First-principles data

Task: estimate the HSEsol result for Zn2HgGe3As6 (space group C2).
Answer: volume 22.9 Å³ per atom

Q: What does optB88-vdW give for AuAsS (space group Cm)?
A: The volume is 21.4 Å³ per atom.

Task: estimate the SevenNet-l3i5 (machine-learned potential) result for La3LuLi4O4 (space group I4mm) (remark: doubtful: it relaxed to a cell whose proportions differ from the given one's by over 8%).
Answer: volume 25.9 Å³ per atom

Q: What does vdW-DF-cx give for SrSeO4 (space group I41/a) ((001) biaxial strain, ε = -2.25%)?
A: The volume is 13.8 Å³ per atom.
As measured, unstrained SrSeO4 (P21/c) has a volume of 14.52 Å³/atom (diffraction).

Q: What does rVV10 give for Hf2ZrMoSe8 (space group C2/m) (remark: not the ground state)?
A: The volume is 24.9 Å³ per atom.

Task: estimate the HSE06 result for Y2Ir3Zn (space group R-3m).
Answer: volume 17.7 Å³ per atom

Q: What does PBEsol give for ZrTiMo (space group P3m1)?
A: The volume is 17.5 Å³ per atom.

Task: estimate the PBEsol result for Ca3Au2 (space group P-3m1).
Answer: volume 27.0 Å³ per atom

Task: estimate the PET-OMAD-S (machine-learned potential) result for ordered ZnSe0.125Te0.875 (space group P3m1) ((10-10) biaxial strain, ε = -3%).
Answer: volume 26.4 Å³ per atom

Task: estimate the PBEsol result for Ti3Ag2NiGaAl2 (space group Amm2).
Answer: volume 15.3 Å³ per atom

Task: estimate the vdW-DF3-opt1 result for Ag2TlBiCl6 (space group R3).
Answer: volume 27.1 Å³ per atom

Q: What does r2SCAN+rVV10 give for CuCdGaSe3 (space group Cm)?
A: The volume is 23.6 Å³ per atom.

Q: What does PET-MAD-S 1.6 (machine-learned potential) give for Cd2GeSe4 (space group I-4)?
A: The volume is 27.2 Å³ per atom.

Q: What does PBEsol give for AgAlGeSe4 (space group I-4)?
A: The volume is 24.4 Å³ per atom.

Q: What does r2SCAN give for LaPd5Al2 (space group I4/mmm)?
A: The volume is 16.5 Å³ per atom.

Task: estimate the TM result for Ti2GaN (space group R-3m).
Answer: volume 12.9 Å³ per atom

Q: What does HSE06 give for Ra2ZnTeO6 (space group Fm-3m)?
A: The volume is 14.1 Å³ per atom.

Task: estimate the LDA result for HfRuIrGa (space group F-43m).
Answer: volume 14.8 Å³ per atom

Task: estimate the HSE06 result for Ti4Se5 (space group I4/m).
Answer: volume 18.4 Å³ per atom

Q: What does HSE06 give for Zr3GeO8 (space group Pmmm)?
A: The volume is 12.0 Å³ per atom.
Measurements on Zr3GeO8 (I-42m) find a volume of 10.91 Å³/atom (diffraction).

Task: estimate the PET-OMat-S (machine-learned potential) result for CoGe2 (space group Cmce) (+0.75% biaxial strain in the (001) plane).
Answer: volume 14.8 Å³ per atom

Q: What does PBEsol give for NaSe (space group Immm)?
A: The volume is 24.7 Å³ per atom.

Task: estimate the AM05 result for Cu5InP (space group P4/mmm).
Answer: volume 13.4 Å³ per atom

Task: estimate the vdW-DF-cx result for MgHg6Se5Te2 (space group R3m) (-2.4% biaxial strain in the (0001) plane).
Answer: volume 30.7 Å³ per atom

Task: estimate the PBEsol result for Mg3La (space group Pm-3m).
Answer: volume 27.2 Å³ per atom
Measurements on Mg3La (Fm-3m) find a volume of 26.16 Å³/atom (diffraction).

Task: estimate the PBEsol result for Au3SnSb2 (space group Fmmm).
Answer: volume 22.6 Å³ per atom

Q: What does PBEsol give for B2S3 (space group Cmc21) (+1% uniaxial strain along [100])?
A: The volume is 14.0 Å³ per atom.
In the lab, unstrained B2S3 (P21/c) shows a volume of 20.04 Å³/atom (diffraction).

Task: estimate the PBEsol result for Zr3CoNi2Al3 (space group P-62m).
Answer: volume 15.5 Å³ per atom

Task: estimate the TPSS result for TiTaMo2 (space group F-43m).
Answer: volume 16.1 Å³ per atom

Q: What does HSE06 give for ScNi4Cd (space group F-43m)?
A: The volume is 13.2 Å³ per atom.

Q: What does WC give for ScPdCdZn (space group F-43m)?
A: The volume is 16.9 Å³ per atom.

Task: estimate the r2SCAN+D3(BJ)-ATM result for LiNbO3-type LiTaO3.
Answer: volume 10.4 Å³ per atom
When it is measured, the volume is 10.56 Å³/atom (diffraction).